DFT results

HSE06 gives Cs2AlBr5 (P4/mmm, #123) a volume per atom of 39.8 Å³/atom.

r2SCAN+rVV10 gives ZrW2S5Se (Cm, #8) (at 1.5 GPa) a volume per atom of 19.5 Å³/atom.

HISS gives NiSi2 (Fm-3m, #225) a volume per atom of 12.7 Å³/atom. When NiSi2 (Fm-3m) is measured, the volume is 13.17 Å³/atom (diffraction).

r²SCAN gives Ra2MgSeO6 (Fm-3m, #225) a volume per atom of 13.4 Å³/atom.

r²SCAN gives ScW5 (Cmmm) a volume per atom of 16.4 Å³/atom.

spline MEAM (force field) gives open-framework Si (Si24) (+0.8% uniaxial strain along [010]) a volume per atom of 21.0 Å³/atom. In experiments on unstrained Si (Fd-3m), the volume is 20.02 Å³/atom (300 K, diffraction).

rVV10 predicts that WMo2S2Se4 (Cm, #8) has a volume per atom of 20.4 Å³/atom.

r²SCAN predicts that ScIrCu (Cmcm) has a volume per atom of 16.0 Å³/atom.